Calculated properties

Formula, Symmetry, Functional, Cell volume per atom [Å³/atom], measured
BaAg2SnS4, I222, RPBE, 28, volume = 24.78 Å³/atom (diffraction)
CsOH, Cmc21, MS2, 19, -
NiTa2O6, P42/mnm, PBE+D3, 11, volume = 11.33 Å³/atom (diffraction)
Tl3VS4, I-43m, LDA, 24, volume = 26.41 Å³/atom (diffraction)
Lu2O3, Ia-3, revPBE, 15, volume = 14.04 Å³/atom (diffraction)
K2ReH9, P-62m, rev-vdW-DF2, 12, volume = 12.23 Å³/atom (diffraction)
A15 V3Ga, Pm-3n, MS2, 14, -
CsYCdSe3, Cmcm, HSE06+D3, 30, "volume = 30.91 Å³/atom (153 K, diffraction)"
RhAs3, Im-3, r2SCAN, 19, volume = 18.86 Å³/atom (diffraction)
GdNi, Cmcm, "PET-OMat (a learned potential that was trained on PBE), at its own relaxed structure and not DFT's", 21, volume = 20.66 Å³/atom (diffraction)
orthorhombic alpha-CuSCN, -, RPBE, 18, volume = 16.53 Å³/atom (diffraction)
USi2, I41/amd, optB86b-vdW, 18, volume = 18.14 Å³/atom (diffraction)
ferroelectric NaNO2, -, PBEsol, 13, volume = 13.83 Å³/atom (diffraction)
La4FeSb2S10, Pbcm, PBE+D3, 22, "volume = 22.43 Å³/atom (293 K, diffraction)"
CaZnOS, P63mc, rVV10, 18, -
alunite (KAl3(SO4)2(OH)6), -, r²SCAN+rVV10, 9, volume = 9.42 Å³/atom (diffraction)